{"formula": "B2 IrAl", "sg": "Pm3̄m", "case": "uniaxial [001] strain of -0.75%", "xc": "GGA-PBEsol", "remark": "without LO-TO splitting", "maximum zone-center phonon frequency (no LO-TO splitting) [cm^-1]": 296}
{"formula": "monoclinic LuTaSe₄", "sg": "P2/c", "case": "uniaxial [010] strain of -1%", "xc": "r²SCAN", "remark": "without LO-TO splitting", "maximum zone-center phonon frequency (no LO-TO splitting) [cm^-1]": 268}
{"formula": "orthorhombic TiVCSi", "sg": "Pmm2", "xc": "PET-MAD-S 1.6 (machine-learned potential)", "remark": "without LO-TO splitting", "maximum zone-center phonon frequency (no LO-TO splitting) [cm^-1]": 732}
{"formula": "ZrSc7Bi4", "sg": "I-42m", "xc": "PET-OMat-S (machine-learned potential)", "remark": "without LO-TO splitting", "maximum zone-center phonon frequency (no LO-TO splitting) [cm^-1]": 251}
{"formula": "trigonal SrCa₂As₂", "sg": "P3̄m1", "xc": "PET-OMat-S+D3(BJ) (machine-learned potential)", "remark": "without LO-TO splitting", "maximum zone-center phonon frequency (no LO-TO splitting) [cm^-1]": 219}
{"formula": "SrSi2-type barium disilicide", "case": "+1% (111) biaxial strain", "xc": "HSE", "remark": "without LO-TO splitting", "maximum zone-center phonon frequency (no LO-TO splitting) [cm^-1]": 361, "measured": "BaSi2 (orthorhombic, Pnma): highest zone-centre phonon = 486 cm⁻¹ (film, Raman microscopy)"}
{"formula": "rhombohedral RbBe₂BO₃F₂", "sg": "R32", "xc": "GGA-PBEsol", "remark": "without LO-TO splitting", "maximum zone-center phonon frequency (no LO-TO splitting) [cm^-1]": 1291}
{"formula": "tetragonal AuGaI₄", "sg": "I4̄", "xc": "GGA-PBEsol", "remark": "without LO-TO splitting", "maximum zone-center phonon frequency (no LO-TO splitting) [cm^-1]": 210}
{"formula": "trigonal Ga₂AlPAs₂", "sg": "P3m1", "xc": "GGA-PBEsol", "remark": "without LO-TO splitting", "maximum zone-center phonon frequency (no LO-TO splitting) [cm^-1]": 411}
{"formula": "FeCr2SnO6", "sg": "R3", "xc": "MACE-MPA-0 (machine-learned potential)", "remark": "without LO-TO splitting", "maximum zone-center phonon frequency (no LO-TO splitting) [cm^-1]": 649}
{"formula": "rhombohedral yttrium chromite (YCrO₃)", "sg": "R3̄c", "xc": "PET-OMat-S (machine-learned potential)", "remark": "not the ground state; without LO-TO splitting", "maximum zone-center phonon frequency (no LO-TO splitting) [cm^-1]": 684}
{"formula": "Ba5Se4Te", "sg": "Immm", "xc": "HSE", "remark": "without LO-TO splitting", "maximum zone-center phonon frequency (no LO-TO splitting) [cm^-1]": 149}
{"formula": "monoclinic mercury(II) molybdate (HgMoO₄)", "sg": "C2/c", "case": "+2.4% (100) biaxial strain", "xc": "r²SCAN", "remark": "without LO-TO splitting", "maximum zone-center phonon frequency (no LO-TO splitting) [cm^-1]": 938}
{"formula": "trigonal Ba₃HfZr₂O₉", "sg": "P3̄m1", "xc": "GGA-PBEsol", "remark": "without LO-TO splitting", "maximum zone-center phonon frequency (no LO-TO splitting) [cm^-1]": 786}
{"formula": "Li2CaI4", "sg": "Cmmm", "xc": "PET-OMAD-S+D3(BJ) (machine-learned potential)", "remark": "without LO-TO splitting", "maximum zone-center phonon frequency (no LO-TO splitting) [cm^-1]": 283}
{"formula": "orthorhombic Mg₅Pt₃", "sg": "Cmmm", "xc": "GGA-PBEsol", "remark": "without LO-TO splitting", "maximum zone-center phonon frequency (no LO-TO splitting) [cm^-1]": 381}
{"formula": "tetragonal Ba₂Sr₂P₂O", "sg": "I4/mmm", "xc": "HSE", "remark": "without LO-TO splitting", "maximum zone-center phonon frequency (no LO-TO splitting) [cm^-1]": 337}
{"formula": "cubic HfCo₂In", "sg": "Fm3̄m", "xc": "optB86b-vdW", "remark": "without LO-TO splitting", "maximum zone-center phonon frequency (no LO-TO splitting) [cm^-1]": 208}
{"formula": "WC-type molybdenum phosphide", "xc": "N12", "remark": "without LO-TO splitting", "maximum zone-center phonon frequency (no LO-TO splitting) [cm^-1]": 440, "measured": "highest zone-centre phonon = 409 cm⁻¹ (single crystal, Raman at room temperature)"}
{"formula": "rhombohedral In₂PbBr₆", "sg": "R3", "xc": "DFT-LDA", "remark": "without LO-TO splitting", "maximum zone-center phonon frequency (no LO-TO splitting) [cm^-1]": 229}
{"formula": "tetragonal LaPdGeP", "sg": "P4/nmm", "xc": "MACE-MPA-0 (machine-learned potential)", "remark": "without LO-TO splitting", "maximum zone-center phonon frequency (no LO-TO splitting) [cm^-1]": 357}
{"formula": "montroydite (HgO)", "sg": "Pnma", "case": "+2% biaxial strain in the (001) plane, other dimensions held", "xc": "rVV10", "remark": "without LO-TO splitting", "maximum zone-center phonon frequency (no LO-TO splitting) [cm^-1]": 540}
{"formula": "tetragonal Ti₂InGa", "sg": "P4/mmm", "xc": "WC", "remark": "without LO-TO splitting", "maximum zone-center phonon frequency (no LO-TO splitting) [cm^-1]": 273}
{"formula": "SnSiSe4", "sg": "I-4", "xc": "rev-vdW-DF2", "remark": "without LO-TO splitting", "maximum zone-center phonon frequency (no LO-TO splitting) [cm^-1]": 408}
{"formula": "monoclinic SbNS₂F₆", "sg": "C2/m", "case": "pressure: 3 GPa", "xc": "HSE06+D3(BJ)", "remark": "without LO-TO splitting", "maximum zone-center phonon frequency (no LO-TO splitting) [cm^-1]": 1589}
{"formula": "monoclinic Al₄N₃P", "sg": "Pm", "case": "+1.5% (001) biaxial strain", "xc": "HSE", "remark": "without LO-TO splitting", "maximum zone-center phonon frequency (no LO-TO splitting) [cm^-1]": 719}
{"formula": "cubic indium(III) phosphate (InPO₄)", "sg": "F4̄3m", "xc": "GGA-PBEsol", "remark": "without LO-TO splitting", "maximum zone-center phonon frequency (no LO-TO splitting) [cm^-1]": 1113}
{"formula": "monoclinic MgCd₂SeTe₂", "sg": "Cm", "case": "pressure: 4 GPa", "xc": "GGA-PBEsol", "remark": "without LO-TO splitting", "maximum zone-center phonon frequency (no LO-TO splitting) [cm^-1]": 318}
{"formula": "tetragonal Zn₄SeSPo₂", "sg": "I4̄", "case": "+3% uniaxial deformation along [110], cell otherwise fixed", "xc": "r²SCAN", "remark": "without LO-TO splitting", "maximum zone-center phonon frequency (no LO-TO splitting) [cm^-1]": 265}
{"formula": "tetragonal Ba₂SeH₂", "sg": "I4/mmm", "case": "-0.5% (100) biaxial strain", "xc": "GGA-PBEsol", "remark": "without LO-TO splitting", "maximum zone-center phonon frequency (no LO-TO splitting) [cm^-1]": 861}
{"formula": "rhombohedral InGaPAs", "sg": "R3m", "xc": "HSE", "remark": "without LO-TO splitting", "maximum zone-center phonon frequency (no LO-TO splitting) [cm^-1]": 361}
{"formula": "tetragonal VAl₂W₃", "sg": "P4/mmm", "xc": "GGA-PBEsol", "remark": "without LO-TO splitting", "maximum zone-center phonon frequency (no LO-TO splitting) [cm^-1]": 345}